Computed values

Calculations on a neutral As antisite on the P site (AsP) (site 2 of 2) in trigonal Ga3P2As (P3m1) (24-atom host supercell) with revPBE yield a theoretical largest spacing between adjacent energy levels near the Fermi level of 1.360 eV and a theoretical energy gap between occupied and unoccupied states of 1.360 eV.
Calculations on a neutral vacant Ti site (VTi) (site 1 of 2) in tetragonal Ti2Pt2GeSi (P-4m2) (in-plane strain: -0.75% biaxial, plane: (001), cell size: 48 atoms, μi = μi(pure element)) with r²SCAN (remark: doubtful: it includes the strain energy of another functional's geometry) yield a ΔEf of 4.7 eV.
Experimentally, NbN (P-6m2) has a volume of 10.44 Å³/atom (diffraction). Calculations on WC-type NbN with r²SCAN yield a mean atomic volume of 11 Å³ per atom.
With revPBE, we obtain for the (11-20) surface of Sn2SeTe (R-3m) (8.7 Å film) an ionisation energy of 4.5 eV.